First-principles data

Task: estimate the rVV10 result for Y5Pb3 (P63/mcm).
Answer: ΔH_f -0.54 eV per atom
Experimentally, it has a formation enthalpy of -518.4 kJ/mol (high-temperature direct synthesis calorimetry).

Q: What does B3LYP give for Rb5Li6B11O22 (C2)?
A: The a-axis length is 11.814 Å, the unit cell dimension b is 7.133 Å, the unit-cell parameter c is 14.028 Å and the β angle is 108.06 degrees.

Q: What does vdW-DF3-opt2 give for rock-salt SnTe (Fm-3m)?
A: The elastic constant C33 is 128 GPa, the elastic constant C44 is 16.3 GPa and the elastic constant C66 is 16.3 GPa.
When it is measured, the C44 is 11.72 GPa (298 K).

Task: estimate the B3LYP result for rubidium-intercalated graphite (RbC8).
Answer: T_D 732 K
Measurements on it find a Debye temperature of 361.9 K (calorimetric, low-temperature calorimetry).

Q: What does HSE06+D3 give for Cs2CdGe3S8 (P212121)?
A: The ΔH_f is -0.83 eV per atom.

Task: estimate the rev-vdW-DF2 result for Ca3Fe2Si3O12 (Ia-3d).
Answer: a-axis length 12.101 Å
As measured, it has a = 12.048 Å (298 K, X-ray powder diffraction).

Task: estimate the GGA-PBEsol result for C15 GdAl2.
Answer: shear modulus (isotropic average) 65.0 GPa, effective isotropic Young modulus Y 154 GPa, Poisson coefficient ν in the isotropic approximation 0.183, elastic constant C11 173 GPa, elastic constant C12 34.9 GPa and elastic constant C13 34.9 GPa
In the lab, it shows a C11 of 161 GPa and a C12 of 34.92 GPa (4 K, measured elastic constants).

Q: What does revPBE give for cadmium(II) oxide (Fm-3m) (remark: without LO-TO splitting)?
A: The highest phonon wavenumber at q = 0 (without LO–TO splitting) is 213 cm^-1.
Measurements on CdO (Fm-3m) find a highest zone-centre phonon of 262 cm⁻¹ (rocksalt, infrared measurements).

Task: estimate the HSEsol result for Cs2Hg3I8 (Cm).
Answer: ΔH_f -0.82 eV per atom

Task: estimate the revPBE+D3 result for bismuth orthosilicate (I-43d).
Answer: ΔH_f -1.99 eV per atom

Task: estimate the OFR2 result for NiAs-type AuSn.
Answer: ΔH_f -0.17 eV per atom
As measured, it has a formation enthalpy of -30.5 kJ/mol (hexagonal, 298 K).

Q: What does vdW-DF3-opt2 give for rock-salt lithium chloride?
A: The Γ-point TO mode frequency is 204 cm^-1.
In the lab, it shows a zone-centre TO phonon of 191 cm⁻¹ (table mostly at 300 K).

Q: What does revTPSS give for alpha-aluminium oxide?
A: The volume is 8.6 A^3/atom.
As measured, it has a volume of 8.50 Å³/atom (diffraction).

Q: What does GGA-PBEsol give for KSi2P3 (C2/c)?
A: The ΔH_f is -0.36 eV per atom.

Task: estimate the RPA result for NbN (Fm-3m) (on the r2SCAN structure).
Answer: ΔH_f -1.05 eV per atom
Experimentally, NbN (phase not stated) has a formation enthalpy of -1.28 eV/atom (298 K).

Task: estimate the revPBE result for C49 zirconium disilicide.
Answer: elastic constant C33 269 GPa, elastic constant C44 101 GPa and elastic constant C66 104 GPa

Task: estimate the SCAN result for Mn2Mo3O8 (P63mc).
Answer: theoretical band gap 1.07 eV

Q: What does vdW-DF2 give for Bi2ZnB2O7 (Pba2)?
A: The volume is 13.1 A^3/atom.
Experiment gives Bi2ZnB2O7 (Pba2) a volume of 12.13 Å³/atom (293 K, diffraction).

Task: estimate the vdW-DF-cx result for cubic thorium oxide.
Answer: a-axis length 5.577 Å
Experiment gives ThO2 (Fm-3m) a = 5.59 Å (cubic).

Q: What does RPBE give for akimotoite (MgSiO3) (R-3)?
A: The elastic constant C33 is 316 GPa, the elastic constant C44 is 83.6 GPa and the elastic constant C66 is 133 GPa.
Experiment gives it a C33 of 382 GPa (ilmenite, single crystal), a C44 of 106 GPa (ilmenite structure, 298 K) and a C66 of 152 GPa (ilmenite, single crystal).

Q: What does vdW-DF-cx give for VOCl (Pmmn)?
A: The volume is 15.5 A^3/atom.
In experiments on VOCl (Pmmn), the volume is 16.44 Å³/atom (diffraction).

Task: estimate the GGA-PBE result for PtAs2 (Pa-3).
Answer: ΔH_f -0.52 eV per atom
When it is measured, the formation enthalpy is -176 kJ/mol (give or take 0.051, at 298 K, from decomposition pressures by torsion effusion).

Q: What does BEEF-vdW give for wurtzite-derived beryllium silicon nitride?
A: The B_0 is 219 GPa.

Task: estimate the r2SCANh result for Mn3Sn (P63/mmc).
Answer: T_D 314 K